Simulation summary

| crystal | symmetry | case | functional | remark | result | measured |
|---|---|---|---|---|---|---|
| Au2AgZn | P4/mmm, tetragonal | 9 GPa | HSE | without LO-TO splitting | highest-frequency Γ mode without LO–TO splitting 192 cm-1 | - |
| TiAg | Pm-3m, cubic | - | HSE | - | computed E_gap 0.00 eV | - |
| Hf2CAl | R3m, rhombohedral | - | GGA-PBEsol | - | formation energy per atom -0.70 eV atom⁻¹ | - |
| Cd8S6SeTe | R3m, rhombohedral | uniaxially strained by +1% along [0001] | GGA-PBEsol | - | frequency of the lowest Γ-point optical mode (negative values denote imaginary frequencies) 17.11 cm-1 | - |
| CdMgSSe | P3m1, trigonal | - | r²SCAN | without LO-TO splitting | highest-frequency Γ mode without LO–TO splitting 370 cm-1 | - |
| Mg2RhAl3 | R-3m, rhombohedral | - | SevenNet-l3i5 (machine-learned potential) | - | formation energy per atom -0.47 eV atom⁻¹ | - |
| ZnSnSe3 | R-3 | - | GGA-PBEsol | without LO-TO splitting | highest-frequency Γ mode without LO–TO splitting 242 cm-1 | - |
| silicon carbide (SiC) | Cmmm, orthorhombic | 6 GPa | BEEF-vdW | - | frequency of the lowest Γ-point optical mode (negative values denote imaginary frequencies) 246.8 cm-1 | - |
| Co4Sb3AsS4 | P1, triclinic | - | r²SCAN | - | volume 16.1 Å³/atom | - |
| Ba2IrNiO6 | Fm-3m, cubic | +3% biaxial strain in (001), no Poisson relaxation | r2SCAN+rVV10 | - | maximum atom-resolved spin moment 1.756 Bohr magnetons; E_strained − E_unstrained 21.97 meV/atom; ⟨σ∥⟩ (tension positive) 8.377 GPa | - |
| germanium(II) oxide (GeO) | Fm-3m, cubic | - | r²SCAN | - | ρ 5.563 g/cm3; mean nearest-neighbour distance 2.365 Å; unit-cell parameter a 4.730 Å; ⟨dNN⟩ (Ge site, 6-fold coordination) 2.365 Å | - |
| ScTiRe4 | F-43m | - | r²SCAN | without LO-TO splitting | highest-frequency Γ mode without LO–TO splitting 271 cm-1 | - |
| Zn4Hg2Se4TeS | Cm, monoclinic | - | HSE | - | computed E_gap 0.70 eV | - |
| ScTiGe | P4/nmm, tetragonal | - | PBEsol+DMFT | - | max. long-lived d moment (PM state) 0.293 Bohr magnetons; largest instantaneous d-shell magnetic moment 1.662 Bohr magnetons; quasiparticle mass enhancement factor m*/mb 1.216 | - |
| LiAgGa2Se3Te | P1, triclinic | in the LiAgAl2Se3Te lattice | GGA-PBEsol | - | frequency of the lowest Γ-point optical mode (negative values denote imaginary frequencies) 38.58 cm-1 | - |
| CaIrO3-type magnesium metasilicate | - | - | MACE-MPA-0+D3(BJ) (machine-learned potential) | - | volume 8.2 Å³/atom | MgSiO3 (Pbca): volume = 10.41 Å³/atom (diffraction) |
| TlCd2BO3BrCl | R3, rhombohedral | - | Hartree-Fock | without LO-TO splitting | highest-frequency Γ mode without LO–TO splitting 1318 cm-1 | - |
| Hf2ZrRh | P4/mmm, tetragonal | uniaxially strained by -0.8% along [110] | r²SCAN | without LO-TO splitting | highest-frequency Γ mode without LO–TO splitting 185 cm-1 | - |
| ScTiAg | P4/nmm, tetragonal | - | PET-OMAD-S (machine-learned potential) | - | frequency of the lowest Γ-point optical mode (negative values denote imaginary frequencies) 79.62 cm-1 | - |
| Fe2BiSbO8 | Immm, orthorhombic | uniaxially strained by +1.6% along [100] | HSE | - | unit-cell parameter a 6.395 Å; cell length b 6.476 Å; c lattice constant 6.673 Å; ρ 6.855 g/cm3; mean nearest-neighbour distance 2.004 Å; maximum distance from Fe to its first-shell neighbors 2.032 Å | - |
| rhombohedral Bi2Te3 | R-3m | at 1.5 GPa | rVV10 | without LO-TO splitting | highest-frequency Γ mode without LO–TO splitting 137 cm-1 | Bi2Te3 (R-3m) at ambient pressure: highest zone-centre phonon = 132.1 cm⁻¹ (Raman) |
| Sn2SiGe5 | Cm, monoclinic | biaxially strained by +3% in the (001) plane | GFN1-xTB (tight binding) | - | E_strained − E_unstrained 14.52 meV/atom; ⟨σ∥⟩ (tension positive) 2.951 GPa | - |
| ZrNb2Si6 | C222 | - | HSE | - | volume 15.0 Å³/atom | - |
| LaAlTa2O8 | P2/m, monoclinic | - | HSE | - | computed smallest direct gap 4.034 eV | - |
| HgCdTe2 | P3m1 | on the lattice of PbCdTe2 | HSE | - | computed E_gap 0.24 eV | - |
| InAl5As3Sb3 | P3m1, trigonal | - | vdW-DF-cx | - | volume 27.2 Å³/atom | - |
| ZrAuGa | F-43m | +0.75% uniaxial strain along [001] | SevenNet-l3i5 (machine-learned potential) | - | volume 21.3 Å³/atom | - |
| MgHfZrPd | P4mm | - | HSE | - | DOS near EF (about ±0.4 eV) 0.456 states/eV per atom | - |
| lithium stannate (Li2SnO3) | Cmmm, orthorhombic | uniaxially strained by +2.4% along [100] | DSH | - | computed E_gap 5.76 eV | - |
| MgCd2S3 | P-3m1 | - | N12-SX | - | computed smallest direct gap 2.467 eV | - |
| Pb2Fe2OS2F2 | I4/mmm, tetragonal | - | GGA-PBEsol | - | volume 15.7 Å³/atom | - |
| GeSi3 | P-6m2, hexagonal | - | LDA | - | volume 20.3 Å³/atom | - |